Calculated properties

Calculations on Li-site Pb (PbLi) in KLiTe (No. 129) ((001)-oriented, in-plane biaxial strain of +1.5%, 1 of 8 sites doped) with DFT (PBEsol) yield a lattice constant a of 4.849 Å, a lattice constant c of 7.808 Å, a mean distance from the doped site to its 4 nearest neighbours of 3.147 Å and a change in volume per atom of 3.395 %.
With DFT-LDA, we obtain for AuGaTe2 (P3m1) (remark: doubtful) a mean Fermi velocity of 3.707 10⁵ m/s.
With r2SCAN meta-GGA, we obtain for Ag<sub>3</sub>Cu<sub>3</sub>Sn<sub>2</sub> (No. 25) (-0.75% biaxial strain in the (100) plane, indexed on the ordered cell) a density of states within about 0.4 eV of the Fermi level of 0.241 states/eV per atom.
With DFT-LDA, we obtain for a sheet of WSSe (R3m) (2 layers) (remark: doubtful) an electron affinity of 3.55 eV.
Calculations on BaSrTiNbO<sub>6</sub> (No. 47) with DFT (PBE) yield a formation energy of -2.99 eV per atom.
Calculations on IrGa<sub>3</sub> (No. 136) with DFT (PBE) yield a density of states within about 0.4 eV of the Fermi level of 0.208 states/eV per atom.
Calculations on a neutral Ga vacancy (6-fold site) in GaAlO3 (Cm) (30-atom cell) with DFT (PBE) yield a mean outward shift of the defect site's first shell of neighbours of 0.164 Å and a largest shift of a host atom of 0.319 Å.
Calculations on a neutral Ir vacancy in RhIrO4 (Cmmm) (24-atom cell) with DFT (PBE) yield a density of states within about 0.4 eV of the Fermi level of 0.627 states/eV per atom.
With DFT (PBE), we obtain for Si substituting for Ge in beta-Ge3N4 (P63/m) (1 in 12) a lattice constant a of 8.082 Å, a lattice constant c of 3.097 Å, a mean distance from the doped site to its 4 nearest neighbours of 1.761 Å and a change in volume per atom of -1.495 %.
With r2SCAN meta-GGA, we obtain for Ti3Nb2N5 (C2/m) a density of states within about 0.4 eV of the Fermi level of 0.411 states/eV per atom.
With DFT (PBEsol), we obtain for Hf<sub>5</sub>TiMo<sub>2</sub>N<sub>4</sub> (No. 5) a volume of 14.0 Å³ per atom.
Calculations on a Rb<sub>2</sub>PdC<sub>2</sub>(11-20) slab (No. 164) (thickness t = 10.9 Å) with HSE06 hybrid DFT yield a calculated band gap of 1.71 eV. As measured, Rb2PdC2 (P-3m1) has an optical gap of 2.77 eV (at the absorption edge's inflection point, at an unstated temperature, by diffuse reflectance, on a powder).
Calculations on the neutral O vacancy (VO) in Y<sub>2</sub>O<sub>3</sub> (No. 167) (30-atom supercell, Y-rich conditions) with DFT-LDA yield a formation energy of 0.70 eV.
Calculations on the neutral Cu vacancy (VCu) in chalcopyrite CuGaS<sub>2</sub> (32-site supercell) with r2SCAN meta-GGA yield a mean outward shift of the defect site's first shell of neighbours of -0.067 Å and a largest shift of a host atom of 0.075 Å.
Calculations on the neutral Cu vacancy (VCu) in ThCu<sub>2</sub>H<sub>2</sub> (No. 191) (30-site supercell) with DFT (PBEsol) yield a density of states within about 0.4 eV of the Fermi level of 0.452 states/eV per atom.
With GLLB-SC, we obtain for α-quartz SiO2 (P3221) a calculated band gap of 9.94 eV. Experimentally, it has a band gap of 9.0 eV (quartz, approximate).
Calculations on a sheet of SnHgSe2 (Cm) (4 layers) with HSE06@PBE yield an electron affinity of 4.73 eV.
With DFT (PBEsol), we obtain for the neutral Mo vacancy (VMo) in YMo<sub>4</sub>N<sub>5</sub> (No. 123) (30-site supercell) a density of states within about 0.4 eV of the Fermi level of 0.537 states/eV per atom.
Calculations on the (11-20) surface of Ru2RhCo2 (R3m) (7.8 Å film) with r2SCAN meta-GGA yield a magnetic moment of 0.94 μB per atom.
With r2SCAN meta-GGA, we obtain for a (001) surface slab of TaC (roughly 11 angstroms thick) a calculated band gap of 0.00 eV.
Calculations on a Ge<sub>5</sub>Si(100) slab (No. 44) (8.1 Å thick hydrogen-passivated film) with PW91 yield an electron affinity of 3.58 eV.
Calculations on a ThRh<sub>2</sub>Si<sub>2</sub>(100) slab (No. 139) (thickness t = 6.1 Å) with PET-MAD-S 1.6 (machine-learned potential) yield a surface energy of 1.99 J/m².
Calculations on a cubic ScB<sub>12</sub>(001) slab (thickness t = 11.1 Å) with PW91 yield a density of states within about 0.2 eV of the Fermi level of 0.158 states/eV per atom.
Calculations on AgP<sub>2</sub>BiSe<sub>6</sub> (No. 4) with optB88-vdW yield a hole mass (harmonic mean over directions) of 2.413 m_e.